DFT results

According to DFT-r2SCAN, MoRuSi [Pnma] has a volume of 13.9 Å³ per atom. According to DFT-PBE, K2HfP2 [Ibam] has a volume of 32.0 Å³ per atom. According to r²SCAN+D4, SbCH3Cl2 [P21/m] has a volume of 18.0 Å³ per atom. At the r²SCAN+rVV10 level, Au3Cl3F4 [P-1] shows a volume of 20.8 Å³ per atom. According to DFT-r2SCAN, Cs3AlO3 [P21/c] has a volume of 23.1 Å³ per atom. According to DFT-r2SCAN, Zn2Al2TaN5 [Cc] has a volume of 11.6 Å³ per atom. According to DFT-r2SCAN, K2AgInBi2 [Ibam] has a volume of 33.6 Å³ per atom. According to DFT-r2SCAN, PrYFe4 [F-43m] has a volume of 17.2 Å³ per atom. Experiment gives Cs3Ti2Cl9 (P63/mmc) a volume of 29.85 Å³/atom (diffraction). At the r²SCAN+rVV10 level, Cs3Ti2Cl9 [P63/mmc] shows a volume of 28.6 Å³ per atom. In experiments on CsSnI3 (Pnma), the volume is 43.59 Å³/atom (300 K, diffraction). According to DFT-r2SCAN, CsSnI3 [C2/m] has a volume of 49.5 Å³ per atom. At the DFT-r2SCAN level, Ca2TiO2S2 [I4/mmm] shows a volume of 16.0 Å³ per atom. At the DFT-r2SCAN level, Na2VO2 [C2/m] shows a volume of 13.8 Å³ per atom.